Simulation summary

Task: estimate the PBEsol result for a neutral tellurium-site vacancy (next to 3 Bi) in a sheet of MnBi$_2$Te$_4$ (calculated in a cell of 28 atoms) (remark: doubtful).
Answer: ionization potential 4.5 eV

Q: What does r²SCAN give for a (110) film of SiO2 (about 11 Å thick, with S for the outermost O)?
A: The ionization potential is 7.4 eV.

Q: What does PBEsol give for the (110) surface plane of SnSe$_2$ (stannic selenide) (I$\bar{4}$2d) (10.2-Å-thick slab)?
A: The ionization potential is 5.9 eV.

Q: What does PBEsol give for the (10-10) surface of Al5GaN6 (P31m) (4.7 Å film)?
A: The ionization potential is 5.5 eV.

Q: What does PBEsol give for the (11$\bar{2}$0) surface plane of CuInSe$_2$ (copper indium selenide) (R3m) (4.1-Å-thick slab)?
A: The ionization potential is 5.3 eV.
In experiments on CuInSe2 (I-42d), the ionisation energy is 5.65 eV (single crystal, (011) face, photoelectron spectroscopy).

Task: estimate the LDA result for a sheet of SnSb2Te4 (R-3m) (1 layer).
Answer: ionization potential 5.0 eV

Q: What does revTPSS give for the (10$\bar{1}$0) surface plane of AlN (aluminium nitride) (16.2-Å-thick slab)?
A: The ionization potential is 5.7 eV.
Experiment gives AlN (P63mc) an ionisation energy of 9.5 eV (air-exposed epitaxial film, unchanged after sputter and anneal, synchrotron ARUPS).

Task: estimate the HSE06 result for a sheet of Cu2WS4 (P-42m) (2 layers).
Answer: ionization potential 6.5 eV

Q: What does PBEsol give for the (0001) surface plane of 4H-germanium (P6$_3$/mmc) (H-terminated 19.7 Å slab)?
A: The ionization potential is 4.2 eV.

Task: estimate the HSE06@PBE result for a two-dimensional structure of BiSbS$_2$I$_2$ (Pmc2$_1$) (N = 2 layers).
Answer: ionization potential 6.7 eV

Q: What does LDA give for the (010) surface plane of orthorhombic silver indium disulfide (8.2-Å-thick slab)?
A: The ionization potential is 6.0 eV.

Q: What does r²SCAN give for the (110) surface plane of chalcopyrite zinc tin antimonide (8.9-Å-thick slab)?
A: The ionization potential is 4.7 eV.

Q: What does WC give for the (001) surface of rock-salt YN (Fm-3m) (9.8 Å film)?
A: The ionization potential is 2.9 eV.

Q: What does PBE+D3(BJ) give for a two-dimensional structure of 2H-plumbous iodide (P$\bar{3}$m1) (N = 3 layers)?
A: The ionization potential is 6.2 eV.

Task: estimate the PBEsol result for a two-dimensional structure of Ga$_6$SeS$_5$ (remark: doubtful).
Answer: ionization potential 6.2 eV

Task: estimate the RPBE result for a two-dimensional structure of romarchite (tin(II) oxide) (N = 3 layers).
Answer: ionization potential 4.2 eV
Experimentally, SnO (P4/nmm) has an ionisation energy of 4.65 eV (film, p-type, measured in air, photoelectron spectroscopy in air).